Simulation summary

DFT (PBEsol) predicts that OsO2 (P42/mnm) has a K0 of 315 GPa.
DFT (PBEsol) predicts that AlCu (P4/mmm) has a mass density of 5.773 g cm⁻³, a mean nearest-neighbour distance of 2.578 Å, an average nearest-neighbor distance around Cu (CN = 12) of 2.662 Å and an average nearest-neighbor distance around Al (CN = 12) of 2.662 Å. Experimentally, AlCu (η, C2/m) has a density of 5.31 g/cm³.
r2SCAN+D3(BJ) predicts that 2H-stannic sulfide ((0001) biaxial strain, ε = -1.5%) has an electron effective mass of 0.42 m_e.
LAK predicts that rhombohedral NbSiC2 (No. 160) (remark: doubtful: it includes the strain energy of another functional's geometry) has an enthalpy of formation of 0.06 eV per atom.
DFT (PBEsol) predicts that GaAlN2 (R3m) (-1% uniaxial strain along [1-100]) has a lattice parameter a of 3.120 Å, a c lattice constant of 15.40 Å, a mass density of 4.754 g cm⁻³, a mean nearest-neighbour distance of 1.902 Å, a smallest first-neighbour distance of nitrogen of 1.888 Å and a d_max from N to its first coordination shell of 1.957 Å.
DFT (PBEsol) gives trigonal BeZnS2 (No. 156) a frequency of the lowest Γ-point optical mode (negative values denote imaginary frequencies) of 107.4 cm-1, an average high-frequency dielectric constant of 5.693, a coefficient of linear expansion at room temperature averaged over the three principal axes of 6.569 10⁻⁶/K, a basal-plane linear expansion coefficient α⊥ at room temperature of 7.388 10⁻⁶/K, a c-axis coefficient of thermal expansion (CTE) at room temperature of 4.932 10⁻⁶/K and a heat-capacity-weighted average of the mode Grüneisen parameters at room temperature of 0.819.
DFT (r2SCAN) predicts that zincblende boron monoarsenide (+2.4% (111) biaxial strain, out-of-plane dimension fixed) has a hole conductivity effective mass (directional harmonic mean) of 0.217 m_e, a strain-induced change in total energy of 17.82 meV atom⁻¹ and an average in-plane stress (tensile positive) of 8.287 GPa.
DFT-LDA gives ScCu2Al (Fm-3m) a K0 of 132 GPa.
DFT (PBE) predicts that AlB2N3 (I-4m2) has a K0 of 284 GPa.
optB88-vdW gives CsCl-type ruthenium monosilicide (No. 221) (remark: doubtful) a density of states within about 0.2 eV of the Fermi energy of 0.140 states/eV per atom.
GLLB-SC predicts that rocksalt calcium monoselenide (No. 225) has a calculated lowest direct band-gap energy E_dir of 4.872 eV. When it is measured, the smallest direct gap is 4.9 eV (NaCl structure, 2 K, at X).
DFT (PBEsol) predicts that tetragonal InAl2PAs2 (No. 119) ((001) biaxial strain, ε = +0.75%) has a strain perpendicular to the (001) plane of -0.832 %.
DFT-LDA gives Si (elemental silicon) an E − E_lonsdaleite of -9.65 meV atom⁻¹.
DFT (PBEsol) predicts that cubic LuTi3N4 (No. 221) has a cell volume per atom of 10.2 Å³ per atom.
DFT (PBEsol) gives zincblende mercury(II) sulfide a polycrystalline longitudinal sound velocity of 3.266 km s⁻¹, a shear sound speed (polycrystalline) of 1.432 km s⁻¹ and a Debye temperature from elastic constants of 163.6 K. Experiment gives HgS (cinnabar, P3121) a longitudinal speed of sound of 2.4 km/s and a transverse speed of sound of 1.27 km/s. Experiment gives HgS (phase not stated) a Debye temperature of 152 K (calorimetric, extrapolated to 0 K).
r2SCAN+SOC predicts that TiGa2 (I4/mmm) has a cell volume per atom of 16.0 Å³ per atom.
DFT (PBEsol) predicts that MgB2SnO6 (R-3) has a cell volume per atom of 9.6 Å³ per atom. Experiment gives MgB2SnO6 (R-3) a volume of 9.55 Å³/atom (diffraction).
DFT (r2SCAN) predicts that rocksalt yttrium monosulphide ((001) biaxial strain, ε = -1.6%) has a density of states within about 0.2 eV of the Fermi energy of 0.420 states/eV per atom, a Fermi velocity averaged over the Fermi surface of 9.221 10⁵ m/s, an isotropically averaged Drude plasma energy of 7.046 eV, a Drude plasma frequency for light polarized in the basal plane of 7.110 eV, a bare c-axis plasma frequency ωp,c of 6.915 eV and a bulk resistivity × MFP, directional mean of 9.881 10⁻¹⁶ Ω m².
WC gives ZrPtGe (F-43m) an electron effective mass of 1.14 m_e.
GW (G₀W₀@PBE) gives c-boron monophosphide (at a pressure of 5 GPa) a calculated bandgap energy of 1.87 eV. As measured, BP (F-43m) at ambient pressure has a band gap of 2.0 eV (298 K).
DFT (PBEsol) gives hexagonal TaSiC2 (No. 187) (remark: doubtful) a Fermi velocity averaged over the Fermi surface of 5.355 10⁵ m/s.
SevenNet-l3i5 (machine-learned potential) gives TaVN2 (P-6m2) a frequency of the lowest Γ-point optical mode (negative values denote imaginary frequencies) of 125.7 cm-1.
LDA+U gives tetragonal ordered Cd0.5Zn0.5S (No. 115) a calculated lowest direct band-gap energy E_dir of 1.404 eV.
DFT (r2SCAN) predicts that γ-titanium monoaluminide (at a pressure of 2 GPa) has a resistivity ρ at 300 K of 16.5 μΩ cm. In the lab, TiAl (phase not stated) at ambient pressure shows a resistivity of 48.5 μΩ cm (fused sample).